Within B3PW91, CuAu-type copper gallium telluride is found to have a calculated minimum direct band gap of 1.021 eV. Experiment gives CuGaTe2 (chalcopyrite, I-42d) a band gap of 1.23 eV.
RbPS3 (space group Immm) was studied in DFT-HSE06, where its volume equals 29.8 A^3/atom.
Within AFQMC, calcium nitride hydride (Ca2NH) (space group P-3m1, no. 164) is found to have a cohesive energy (E_coh) of 3.451 eV per atom.
xenotime-type lutetium arsenate (at 6 GPa) was studied in r²SCAN+SOC, where its volume equals 12.1 A^3/atom. Measurements on LuAsO4 (I41/amd) at ambient pressure find a volume of 12.53 Å³/atom (diffraction).
Within rSCAN, MgCd2HgTe4 (space group Pm) is found to have a calculated minimum direct band gap of 0.867 eV.
MgLaNi2As2 (space group P-3m1, no. 164) was studied in DFT-PBEsol, where its lowest zone-center optical phonon frequency (negative if imaginary) equals 102.3 cm-1.
YInSc2Te2 (space group P4mm) (+1.6% biaxial strain in the (001) plane) was studied in LDA+SOC, where its density of states within about 0.2 eV of the Fermi energy equals 0.977 states/eV per atom.
Within DFT-HSE06, FrAgCu2Se2 (space group C2/m, no. 12) (-1% equibiaxial strain in (010)) is found to have a calculated minimum direct band gap of 2.719 eV.